Calculated properties

Within PBE, Ba2Se4Si (P21/m, #11) is found to have a volume of 31.4 Å³/atom.
AlO6TaTi (P2, #3) was studied in r2SCAN, where its volume equals 10.1 Å³/atom.
Within PBE, K2PtP2 (Cmcm) is found to have a volume of 27.3 Å³/atom.
InKLu2Te4 (C2/m, #12) was studied in HSEsol, where its volume equals 32.7 Å³/atom.
F5K2Mn (C2/m, #12) was studied in r2SCAN+U, where its volume equals 17.5 Å³/atom.
Within PBE, SrCdSn (P63mc) is found to have a volume of 29.8 Å³/atom.
Within r2SCAN, LiNi2O4 (Fd-3m) is found to have a volume of 9.2 Å³/atom.
Within r2SCAN, BCo3Gd (Pm-3m, #221) is found to have a volume of 12.3 Å³/atom.
Within r2SCAN, orthorhombic GaO5ScSr2 is found to have a volume of 14.2 Å³/atom.
In experiments on CCaO3 (Pnma), the volume is 12.52 Å³/atom (diffraction). aragonite CCaO3 (Pnma, #62) was studied in r2SCAN, where its volume equals 11.2 Å³/atom.
CeSi2 (P6/mmm) was studied in r2SCAN, where its volume equals 20.1 Å³/atom.
Experiment gives As3Cd4Rb (R-3m) a volume of 26.70 Å³/atom (200 K, diffraction). Within r2SCAN, As3Cd4Rb (R-3m, #166) is found to have a volume of 27.3 Å³/atom.
Within r2SCAN, Co3Fe8Rh5 (Pm-3m, #221) is found to have a volume of 12.8 Å³/atom.
Within HSE06, CoF6K2 (Fm-3m, #225) is found to have a volume of 15.5 Å³/atom.
IrSbZr (F-43m, #216) was studied in r2SCAN+D3, where its volume equals 20.9 Å³/atom.
Within r2SCAN+U, Co2O5P (Imma, #74) is found to have a volume of 10.8 Å³/atom.